orthorhombic SnO (#31), two-dimensional crystal, 1L nanosheet; HSE06@PBE; IP 6.0 eV [expt.: SnO (P4/nmm): ionisation energy = 4.65 eV (film, p-type, measured in air, photoelectron spectroscopy in air)]
CdI2-type MgBr₂, two-dimensional crystal, 1L nanosheet; HSE06@PBE; IP 8.1 eV
SnGePI, two-dimensional crystal; PBEsol; IP 5.1 eV
rhombohedral ordered Cd₀.₆Zn₀.₄S₀.₆Se₀.₄ (#160), (112̄0) face, t_film = 4.0 Å; AM05; IP 6.0 eV
GeSi2N4 (P21/m), (010) surface, 5.9 Å film; PBEsol; IP 6.2 eV
WSSe, two-dimensional crystal; PBEsol (remark: doubtful); IP 5.8 eV
cubic GaSb, (110) face, t_film = 17.3 Å; LDA; IP 4.5 eV [expt.: ionisation energy = 4.91 eV ((110) face)]
monoclinic Mg₂Ge₃O₈ (#12), (100) face, t_film = 14.6 Å; PBE+D3(BJ); IP 5.4 eV
Mg2CdO3 (I4/mmm), (110) surface, 8.9 Å film; PBE; IP 4.6 eV
rhombohedral PbMgSSe (#160), (112̄0) face, t_film = 8.0 Å; HSE06@PBE; IP 5.5 eV
rhombohedral Li₄AuCuSb₂ (#160), (112̄0) face, t_film = 11.3 Å; optB88-vdW; IP 3.8 eV
TlAlPAs (Pm), (010) surface, 14.6 Å film; LDA; IP 5.2 eV
ordered TiNCl₀.₅Br₀.₅, two-dimensional crystal; r2SCAN (remark: doubtful); IP 6.5 eV
YAlO3 (R-3c), (11-20) surface, 10.5 Å film; LDA; IP 6.9 eV
YNbO4 (P2/c), (001) surface, 8.0 Å film; HSE06@PBE; IP 8.4 eV
rhombohedral MgLa₂TiO₆ (#148), (112̄0) face, t_film = 8.4 Å; PBE; IP 5.9 eV
lonsdaleite Ge, (101̄0) face, slab thickness 17.3 Å, H-passivated; WC; IP 4.1 eV
rutile ZnF2 (P42/mnm), (110) surface, 6.8 Å film; TPSS; IP 8.4 eV
elpasolite Cs₂NaInCl₆, (110) face, t_film = 14.8 Å; PBE; IP 6.8 eV
α-GeTe (#160), (112̄0) face, t_film = 12.5 Å; PBE; IP 4.6 eV
alpha-PtO₂ (#164), two-dimensional crystal, layer count 2; HSE03; IP 8.1 eV
trigonal In₂NP (#156), (112̄0) face, t_film = 5.7 Å; PBE; IP 5.0 eV
B3 AlAs, (110) face, t_film = 4.1 Å; LAK; IP 5.9 eV [expt.: AlAs (F-43m): ionisation energy = 6 eV]
rhombohedral GaAlO₃ (#148), (112̄0) face, t_film = 7.4 Å; HSE06@PBE; IP 8.4 eV
orthorhombic SnS (#62), (010) face, t_film = 8.0 Å; PBE; IP 5.1 eV [expt.: SnS (Pnma): ionisation energy = 4.71 eV (single crystal, 300 K, XPS)]
α-GeSe, two-dimensional crystal, layer count 2; LDA; IP 4.4 eV [expt.: GeSe (orthorhombic (GeS-type, Pnma)): ionisation energy = 5.47 eV (photoemission)]
hexagonal In₂SbCl (#187), two-dimensional crystal, 1L nanosheet; LDA (remark: doubtful); IP 4.9 eV
tetragonal ordered Sn₀.₅Si₀.₅O₂ (#82), (100) face, t_film = 5.3 Å; HSEsol; IP 9.0 eV
alpha-cristobalite GeO2 (P41212), (001) surface, 14.4 Å film; SCAN; IP 8.3 eV
BP, (110) thin film, ~10 Å thick; PBEsol; IP 5.6 eV
cotunnite-type CaH₂ (#62), (010) face, t_film = 5.3 Å; PBEsol; IP 4.3 eV
AlBAs₂, (112̄0) thin film, roughly 9 Å in thickness, a {110} face of the cubic parent, outermost arsenic substituted with phosphorus; WC; IP 5.0 eV